Calculated properties

CaIrS2O (space group Cmcm)
functional: LAK
calculated bandgap: 0.00 eV

wurtzite HgTe (space group P6_3mc, No. 186)
functional: DFT (LDA)
density: 8.100 g/cm^3
mean distance to the closest neighbouring atom: 2.794 angstrom
lattice constant a: 4.557 angstrom
cell length c: 7.482 angstrom
Hg-site bond length averaged over the 4 nearest neighbours: 2.796 angstrom
experiment: HgTe (F-43m): density 8.17 g/cm³

vacancy-ordered double perovskite WRb2Cl6
functional: DFT-PBEsol
mean density of states in a window of roughly ±0.2 eV centred on E_F: 1.151 states/eV per atom
G_H: 7.56 GPa
modulus of elasticity (Hill average): 19.32 GPa
single-crystal elastic constant C11: 21.83 GPa
single-crystal elastic constant C12: 10.80 GPa
single-crystal elastic constant C44: 9.34 GPa

W3Ge2Si4 (space group I4/mmm, No. 139), (001) biaxial strain, ε_∥ = +2.25%, ε_⊥ = 0
functional: revPBE
calculated bandgap: 0.00 eV

CdO (space group F-43m)
functional: PBE+D3(BJ)
G_H: 15.15 GPa
modulus of elasticity (Hill average): 43.23 GPa
single-crystal elastic constant C11: 105.8 GPa
single-crystal elastic constant C12: 94.07 GPa
single-crystal elastic constant C44: 28.03 GPa
Poisson's ratio (Voigt–Reuss–Hill average): 0.426

GaIn2P3 (space group P3m1, No. 156)
functional: PBEsol+D3(BJ)
calculated bandgap: 0.67 eV

WSTe (space group R3m, No. 160)
functional: HSE06@PBE
calculated bandgap: 1.05 eV

AlCuHf (space group F-43m, No. 216)
functional: optB88-vdW
remark: without LO-TO splitting
ω_max(Γ): 283 cm⁻¹

B2AlP2As (space group P3m1), -1.2% uniaxial strain along [0001]
functional: GW (G0W0 from PBE)
calculated bandgap: 1.42 eV

In3SbS2Se4 (space group Cm), +1.5% uniaxial strain along [100]
functional: PBE+D3(BJ)
calculated E_g (direct): 0.654 eV

SnBr2 (space group P4_2/mnm, No. 136)
functional: DFT-r2SCAN
remark: without LO-TO splitting
ω_max(Γ): 146 cm⁻¹

ordered ZnS0.5Se0.5 (space group P3m1, No. 156), ε_biax = +0.75% in the (0001) plane
functional: DFT-r2SCAN
CBM effective mass: 0.17 m_0

Hf3Si3N8 (space group P31c)
functional: PET-OMAD-S (machine-learned potential)
lowest zone-center optical phonon frequency (negative if imaginary): 61.82 cm⁻¹

Mo2N (space group R-3m, No. 166)
functional: rev-vdW-DF2
E_form: -0.39 eV atom⁻¹
experiment: Mo2N (phase not stated): formation enthalpy -19.5 kcal/mol (298.15 K, combustion calorimetry)

GeSi2 (space group P-3m1), -1.2% biaxial strain in the (0001) plane
functional: DFT-PBEsol
elastic strain energy: 3.933 meV/atom
mean in-plane normal stress in the tension-positive convention: -2.525 GPa

RuCo (space group R-3m, No. 166), fixed CoFe cell
functional: r2SCAN+rVV10
mean density of states in a window of roughly ±0.2 eV centred on E_F: 1.036 states/eV per atom
average Fermi velocity: 5.043 10⁵ m/s
degree of spin polarisation around E_F: -24.40 %
max. atomic spin moment m_s: 1.227 μ_B

orthorhombic PtSi (space group Pnma), +1.6% uniaxial strain along [001]
functional: DFT-PBE
mean atomic volume: 15.4 Å^3/atom
experiment: unstrained PtSi (Pnma): volume 14.79 Å³/atom (diffraction)

SnInAg6 (space group Pmm2, No. 25), (100) biaxial strain, ε_∥ = +1.5%, ε_⊥ = 0
functional: DFT (LDA)
calculated bandgap: 0.00 eV

AgP2BiSe6, sheet
functional: DFT-r2SCAN
remark: doubtful
CBM depth below vacuum: 4.20 eV

WReSe4 (space group P-6m2)
functional: PBE+D3(BJ)
mean density of states in a window of roughly ±0.2 eV centred on E_F: 0.546 states/eV per atom
degree of spin polarisation around E_F: 11.43 %

MoN (space group I4/mmm, No. 139)
functional: PBE+D3(BJ)
mean density of states in a window of roughly ±0.2 eV centred on E_F: 0.459 states/eV per atom
average Fermi velocity: 4.853 10⁵ m/s
ΔE relative to P63mc: 333.0 meV/atom

TiZrPb2O6 (space group Amm2, No. 38), ε_biax = +2.25% in the (001) plane
functional: DFT-HSE06
calculated E_g (direct): 3.316 eV

ReW2NbSe8 (space group Pmm2, No. 25)
functional: DFT-PBE
CBM effective mass: 0.63 m_0

NiCoGeSi (space group Pm, No. 6), uniaxial strain ∥ [100]: -0.8%
functional: DFT-PBE
mean density of states in a window of roughly ±0.2 eV centred on E_F: 0.351 states/eV per atom
elastic strain energy: 0.237 meV/atom
σ_uniaxial (tensile > 0): -0.714 GPa